Computed values

cubic Li2MgSn (Fm-3m) was studied in PBE, where its density of states within about 0.2 eV of the Fermi level equals 0.236 states/eV per atom and its mean Fermi velocity equals 8.021 10⁵ m/s.
monoclinic MgCdZnO3 (Cm) (+1% uniaxial strain along [001]) was studied in PBEsol, where its energy relative to the unstrained cell equals 0.113 meV/atom and its uniaxial stress, positive in tension equals 0.452 GPa.
Within PBE, hexagonal BaVSe3 (P63/mmc) (-1.5% biaxial strain in the (0001) plane) is found to have a theoretical band gap of 0.00 eV.
Within r2SCAN, tetragonal FeCoPtNi (P4mm) is found to have a density of states within about 0.2 eV of the Fermi level of 0.803 states/eV per atom, a mean Fermi velocity of 3.021 10⁵ m/s, a spin polarisation near the Fermi level of -68.31 % and a largest spin moment on one atom of 3.056 μB.
monoclinic ScGaAl2N4 (Pm) (+1.5% uniaxial strain along [010]) was studied in PET-MAD-S 1.6 (machine-learned potential), where its energy relative to the unstrained cell equals 2.030 meV/atom and its uniaxial stress, positive in tension equals 3.722 GPa.
A sheet of As4Se4BrClI2 (+0.75% uniaxial strain along a shortest lattice vector) was studied in PBEsol, where its hole mass (harmonic mean over directions) equals 1.027 m_e, its energy relative to the unstrained cell equals 0.269 meV/atom and its uniaxial stress, positive in tension equals 0.405 N/m.
A sheet of HfZrAs2Br2 was studied in PBE, where its energy of formation equals -0.87 eV/atom.
Within HSE06@PBE, a sheet of SnSb2Te4 (+2% biaxial strain in its plane) (remark: doubtful: the k-points may have missed a band edge, or a crossing of bands) is found to have a theoretical band gap of 0.79 eV.
tetragonal titania (P4_2/nmc) was studied in r²SCAN0, where its theoretical band gap equals 5.02 eV. Experimentally, TiO2 (phase not stated) has a band gap of 3.3 eV.
Within PBE, cubic erbium monosulfide (Fm-3m) (-1.2% uniaxial strain along [001]) (remark: not the ground state) is found to have a volume of 21.4 Å³/atom. Experimentally, unstrained ErS (Fm-3m) has a volume of 20.15 Å³/atom (diffraction).
Within PET-MAD-S 1.6 (machine-learned potential), monoclinic Na5InS4 (P2_1/m) is found to have a volume of 23.2 Å³/atom.
Within PBE, hexagonal Hf2W3N5 (P-6m2) is found to have a density of states within about 0.2 eV of the Fermi level of 0.431 states/eV per atom.
NaLiTa2O6 (R3) (-0.75% uniaxial strain along [0001]) was studied in PBE, where its mean transverse strain equals 0.194 %.
Within PBE, rhombohedral zinc germanium diarsenide (R3m) is found to have a density of 5.044 g/cm³, a mean distance to the nearest neighbour of 2.457 Å, a lattice constant a of 4.075 Å, a lattice constant c of 19.77 Å and a shortest distance from Zn to another atom of 2.417 Å. In the lab, ZnGeAs2 (chalcopyrite, I-42d) shows a density of 5.32 g/cm³.
Within LDA, orthorhombic EuSi6 (Cmcm) is found to have a volume of 17.9 Å³/atom.
tetragonal NaAs (P4/mmm) was studied in optB88-vdW (remark: without LO-TO splitting), where its top optical phonon equals 223 cm-1.